First-principles data

- tetragonal PdAsO4 (I41md, No. 109): SevenNet-0 (machine-learned potential) minimum optical phonon frequency ω_min at the Γ point (imaginary modes negative) 90.36 1/cm
- hexagonal HfZr2B6 (P6/mmm, No. 191), point defect Ti_Zr, 1 of 12 replaced: HSE06 mean density of states in a window of roughly ±0.4 eV centred on E_F 0.084 states/eV per atom
- Cs3RbNa2As2 (P3m1): HSE06 calculated direct band gap 0.827 eV
- rhombohedral HfSnPtSe6 (R3, No. 146), isolated sheet, 2-layer-thick film: rVV10 electron affinity 5.15 eV
- monoclinic Ni5Pd3Au6Al2 (C2, No. 5): PET-OMat-S (machine-learned potential) cell volume per atom 14.7 Å³ per atom
- thortveitite-type indium digermanate (C2/m, No. 12), point defect Y_In, 1 of 6 replaced: r2SCAN substitution energy -5.63 eV
- rhombohedral Sc3S2 (R-3c, No. 167): r2SCAN+D3(BJ) mean density of states in a window of roughly ±0.2 eV centred on E_F 0.709 states/eV per atom
- Ti6PdAu (Pm-3), Pt substituting for Pd, 1 in 4: TM (remark: doubtful: it includes the strain energy of another functional's geometry) substitution energy -1.21 eV
- tetragonal Pt4AgCu5 (101) surface (P4/mmm, No. 123), slab thickness = 8.1 Å: HSE06 calculated bandgap energy 0.00 eV
- tetragonal Na2CdGeO4 (100) surface (I-4, No. 82), slab thickness = 5.1 Å: r2SCAN IP 5.22 eV
- TiNi2 (P63/mmc): PET-OMat-S (machine-learned potential) (remark: without LO-TO splitting) highest optical phonon frequency at Γ 397 1/cm
- Ta2CoSi2 (C2/m), (100) surface, 12.6 Å film: PBEsol E_surf 2.81 J/m²
- rhombohedral SnGeBi2Te5 (R3m, No. 160), point defect Cl_Te (next to 6 Bi), 1 of 20 replaced: r2SCAN+rVV10 substitution energy -0.51 eV
- cubic VMnFeAl (F-43m, No. 216): rev-vdW-DF2 magnetic moment per atom 0.24 Bohr magnetons per atom [measured: saturation moment per atom 0.21 μB (quaternary Heusler with Fe/Mn disorder, 3 K, isothermal magnetization)]
- VCrIrSi (F-43m), (110) surface, 4.1 Å film: PBEsol (remark: doubtful) magnetic moment per atom 0.41 Bohr magnetons per atom
- monoclinic Ti5CuSb2 (C2/c, No. 15), point defect Fe_Cu, 1 of 4 replaced: HSE06 mean density of states in a window of roughly ±0.4 eV centred on E_F 0.691 states/eV per atom
- orthorhombic Al4GaNP4 (Imm2, No. 44): PET-MAD-S 1.6 (machine-learned potential) bulk modulus B 91 GPa
- monoclinic HfS2Cl2 (C2/m, No. 12): HSE06+D3(BJ) optical transition energy (median) 7.980 eV
- Cr4SbSe8 (R-3m), neutral Se vacancy (3-fold site), 26-atom cell: r2SCAN average outward breathing displacement of the defect's nearest neighbours 0.214 Å, max. displacement of host atoms 0.214 Å
- monoclinic Cs2SrZn2S4 (010) surface (C2/m, No. 12), slab thickness = 8.1 Å: MACE-MPA-0 (machine-learned potential) E_surf 0.45 J/m²
- tetragonal Y3PdZn2 (P4/mmm, No. 123), neutral point defect V_Zn, periodic cell with 24 atoms: PBEsol mean density of states in a window of roughly ±0.4 eV centred on E_F 0.767 states/eV per atom
- monoclinic Hf3Se4 (C2/m, No. 12): SCAN+rVV10 (remark: doubtful: it includes the strain energy of another functional's geometry) E_form -1.30 eV per atom
- rhombohedral Sc5In3N8 (R3m, No. 160), point defect Al_In (site 1 of 3), 1 of 9 replaced: HSE06 (remark: doubtful: the cell isn't fully relaxed) calculated maximum gap around the Fermi energy 1.836 eV, calculated energy gap between occupied and unoccupied states 1.836 eV
- tetragonal La5As4Bi (I4/mmm, No. 139), neutral point defect Bi_i, periodic cell with 30 atoms: TASK mean density of states in a window of roughly ±0.4 eV centred on E_F 0.137 states/eV per atom
- hexagonal MnFeSi (10-10) surface (P-62m, No. 189), slab thickness = 16.4 Å: PBEsol workfunction 4.65 eV
- monoclinic Hf3C2O (100) surface (C2/m, No. 12), slab thickness = 4.9 Å: r2SCAN mean density of states in a window of roughly ±0.2 eV centred on E_F 0.483 states/eV per atom
- tetragonal Ag6GeSO8 (I41/amd, No. 141), point defect W_Ag (5-fold site), 1 of 12 replaced: AM05 (remark: doubtful: the moment doesn't fit the electron count, so bands are partly filled on this k-mesh) net magnetic moment of the simulation cell (spin only) 1.143 μ_B, largest atomic spin magnetic moment 0.607 μ_B
- K2VBr6 (Fm-3m), (111) surface, 11.7 Å film: r2SCAN+D3(BJ)-ATM largest atomic spin magnetic moment 1.165 μ_B
- tetragonal lutetium disilicate (P41212, No. 92), neutral point defect V_O (site 4 of 4), 44-atom simulation cell, with respect to the elemental phases: r2SCAN formation energy E_f 6.11 eV
- AgInS2 (Pmn21), (100) surface, 10.3 Å film: PBEsol calculated bandgap energy 0.79 eV [measured: bulk AgInS2 (tetragonal chalcopyrite-type): band gap 1.87 eV]
- CaLa3Pd12 (P4/mmm), neutral Pd vacancy (site 5 of 5), 32-atom cell: r2SCAN mean density of states in a window of roughly ±0.4 eV centred on E_F 0.403 states/eV per atom
- tetragonal SrHN (110) surface (I4mm, No. 107), slab thickness = 10.6 Å: optB88-vdW electron affinity 1.31 eV